How well do first-principles methods describe CeTe2O6 (P21/c)?

Volume. Calculations give 15.47 Å³/atom with r2SCAN. Experiment gives 15.12 Å³/atom (diffraction).